First-principles data

Crystal  Space group  System  Method  Volume per atom [Å³/atom]  lab value
Cs4NaPbNS3  #1  -  DFT (r2SCAN)  36.0  -
Mo9Si  #85  -  DFT (r2SCAN)  15.3  -
Sn3Ge5  #147  -  DFT (r2SCAN)  27.3  -
Y2ZnNiSe5  #8  no spin  r²SCAN+rVV10  24.6  -
Rh3Si5  #12  no spin  DFT (r2SCAN)  15.1  -
La4Cu3In5  #187  -  DFT-PBEsol  24.6  -
NiTeSe5  #2  -  r²SCAN+rVV10  24.1  -
MoNiIrSi2  #57  -  DFT (r2SCAN)  13.2  -
ScP  #194  -  r²SCAN+rVV10  19.0  ScP (Fm-3m): volume = 18.74 Å³/atom (diffraction)
Bi2PoTe2  #11  -  r²SCAN+rVV10  35.6  -
Al2Mo4O9  P-3c1  -  r²SCAN+U  10.7  -
Ti2RuO  #194  -  DFT (r2SCAN)  12.3  -
Sn2MoO4  #14  -  r²SCAN+rVV10  15.5  -
Bi2RuO5  #1  -  r²SCAN+rVV10  13.9  -
Pt2CuHg2  I4/mmm  -  DFT (r2SCAN)  17.0  -
Zr2TiNbSb2  #71  -  DFT (r2SCAN)  20.8  -
Ag5AlS4  Pc  -  r²SCAN+rVV10  19.8  -
HoFeC  P42/mmc  -  DFT (r2SCAN)  15.6  -
MnSc2O4  #227  -  r²SCAN+U  12.3  -
LiMn2FeO4  #121  -  r²SCAN+U  12.2  -
ZnHfF6  #31  no spin  DFT (r2SCAN)  12.4  -
V2AlAs3  P63mc  -  r²SCAN+rVV10  18.6  -
C15 LaNi2  -  -  DFT (r2SCAN)  16.3  volume = 15.86 Å³/atom (diffraction)
Ti2CO2  #59  -  r²SCAN+rVV10  10.9  -
Li2CoH2  #139  -  r²SCAN+rVV10  8.2  -
InZr2SiN5  #15  -  DFT (r2SCAN)  12.3  -
Pd5Ag2Si3  #2  -  DFT (r2SCAN)  14.9  -
Mg3Fe2CuGe3  #129  -  DFT (r2SCAN)  16.1  -
Y2Se3  P42/nmc  -  r²SCAN+rVV10  25.2  -
Co2Zn3  #139  -  r²SCAN+rVV10  12.3  -
Fe2ScSbS5  #12  -  HSE06+D3  18.6  -
CdFe2Te4  #7  -  DFT (r2SCAN)  31.8  -